First-principles data

Compound, Symmetry, Case, Method, Remark, Result, experiment
rhombohedral LaOF, -, "vanadium-on-lanthanum substitution, in the growth environment that most promotes this defect", r2SCAN with HSE06 band edges, -, formation energy ΔE_f with the Fermi level at the center of the bandgap 1.27 eV, -
Ba2Sr2Bi2S, "I4/mmm, no. 139", n-type conduction, HSE06 + spin-orbit coupling, -, peak thermoelectric power factor per relaxation time at 600 K for a thermopower magnitude of 100 μV/K or more 7.8 ×10¹⁰ W/(m K² s); peak thermoelectric power factor per relaxation time at 900 K for a thermopower magnitude of 100 μV/K or more 17 ×10¹⁰ W/(m K² s), -
gamma-CuBr, "F-43m, no. 216", structure relaxed at the r²SCAN level, "G0W0@r2SCAN, plus r2SCAN's shift by spin-orbit coupling", -, theoretical direct band gap 2.43 eV, band gap = 3.1 eV (zincblende)
FeAl3, "P4_2/mnm, no. 136", n-type conduction, HSE06 + spin-orbit coupling, -, max. power factor/τ (T = 300 K) 7.0 ×10¹⁰ W/(m K² s); max. power factor/τ (T = 600 K) 24 ×10¹⁰ W/(m K² s); max. power factor/τ (T = 900 K) 43 ×10¹⁰ W/(m K² s), -
half-Heusler DyPtSb, -, antimony-site vacancy, DD-RSH-CAM, 4f levels left out, (+1/0) charge transition level above the VBM 0.14 eV; (+1/0) charge transition level below the CBM 0.54 eV, -
Mn2Rh, "Cmcm, no. 63", -, r2SCAN + spin-orbit coupling, -, magneto-crystalline anisotropy energy E_MCA 0.032 meV per magnetic atom, -
Fe6Co, "C2/m, no. 12", -, r2SCAN + spin-orbit coupling, -, magnetocrystalline anisotropy energy per unit volume 0.070 MJ/m³; magneto-crystalline anisotropy energy E_MCA 0.0051 meV per magnetic atom; μ₀H_K 0.070 T; hardness parameter κ 0.12; theoretical maximum energy product 137 kJ/m³, -
Y2Pd2In, "P4/mbm, no. 127", "neutral indium-site vacancy, in the indium-rich limit", r²SCAN, ends as Pd on In's site beside a vacancy of Pd, ΔM_net 0.0 μB, -
MnFeCo2Ga4, "C2/m, no. 12", -, r2SCAN + spin-orbit coupling, -, Mn orbital moment for magnetization along the b axis 0.020 μB; Mn orbital moment for magnetization along [−0.02 0 1] 0.016 μB; Fe orbital moment for magnetization along [−0.02 0 1] 0.067 μB; Co orbital moment for magnetization along [−0.02 0 1] 0.079 μB, -
YCuOSe, "P4/nmm, no. 129", -, GW (G0W0@r2SCAN), -, theoretical direct band gap 2.58 eV; theoretical fundamental gap including spin–orbit effects 2.53 eV; theoretical E_g^dir (with SOC) 2.53 eV, "optical gap = 2.58 eV (polycrystal, bulk sample), band gap = 2.58 eV (tetragonal layered LaCuOS-type, powder, diffuse reflectance)"
NaOsH2Cl8, "C2/m, no. 12", -, r2SCAN+rVV10, -, Os-site V_zz -7.31 ×10²¹ V/m²; osmium electric field gradient (EFG) asymmetry parameter 0.50, -
K2NpSnCl8, "P2/m, no. 10", -, r2SCAN+rVV10, -, site-resolved magnetic moment (Np) 2.87 μB, -
Hf2AuAl2, "P4/mbm, no. 127", -, r²SCAN, -, Au quadrupolar coupling magnitude 37.8 MHz; position of the highest-frequency peak in the gold NQR spectrum 18.9 MHz, -
CsCr(SeO4)2, "P-3, no. 147", -, r2SCAN + spin-orbit coupling, -, Cr orbital moment for magnetization along [−0.05 0.05 1] -0.029 μB; Cr orbital moment for magnetization along [1 0.03 0.02] -0.027 μB, -
body-centered cubic W(100) on In2O3(100), -, -, r2SCAN+rVV10, -, interface dipole -0.85 eV, -
HfS2/Bi2Te2S van der Waals heterostructure, -, -, r2SCAN+rVV10 with HSE06 band edges, -, band offset CBM(HfS2) − CBM(Bi2Te2S) 0.210 eV, -